1. copper dichloride, 2D sheet, +1.5% in-plane uniaxial strain perpendicular to the shortest lattice vector: DFT-PBE lattice constant b 7.791 Å, mean distance to the nearest neighbour 2.276 Å, height between the outermost atoms 2.764 Å, shortest distance from Cu to its first shell of neighbours 2.276 Å, longest distance from Cu to its first shell of neighbours 2.276 Å, transverse strain in the plane -0.070 %
2. KSrFe₄As₄ (C2/m, #12): DFT-PBEsol lattice constant b 3.845 Å, lattice constant c 7.666 Å, density 5.968 g/cm³, mean distance to the nearest neighbour 2.484 Å, β of the conventional cell 107.3 °, shortest distance from K to its first shell of neighbours 3.260 Å
3. AgCuS (Cmcm), at 5 GPa: DFT-PBEsol (remark: doubtful) lattice constant b 6.456 Å; vs measured: AgCuS (Cmcm): a = 4.06, b = 6.66, c = 7.99 Å (diffraction, on the paper's own axes)
4. CuSbF4 (Cmmm), at 2 GPa: DFT-PBEsol (remark: doubtful) lattice constant b 6.943 Å, lattice constant c 3.597 Å, mean distance to the nearest neighbour 2.104 Å, shortest distance from Cu to its first shell of neighbours 2.073 Å, longest distance from Cu to its first shell of neighbours 2.222 Å